Computed values

DFT (PBEsol) gives chalcopyrite ZnSiAs2 (I-42d) a density of 4.724 g/cm³, a mean distance to the nearest neighbour of 2.387 Å, a lattice constant a of 5.594 Å, a lattice constant c of 10.93 Å and a mean distance from the Zn site to its 4 nearest neighbours of 2.438 Å. Experimentally, it has a density of 4.69 g/cm³ (298 K, pycnometry) and a = 5.61, c = 10.88 Å.
DFT (PBE) gives W2IrNi intermetallic (Pmmm) a density of 17.84 g/cm³, a mean distance to the nearest neighbour of 2.665 Å, a lattice constant a of 2.740 Å, a lattice constant b of 3.899 Å, a lattice constant c of 5.388 Å and a mean distance from the Ir site to its 12 nearest neighbours of 2.740 Å.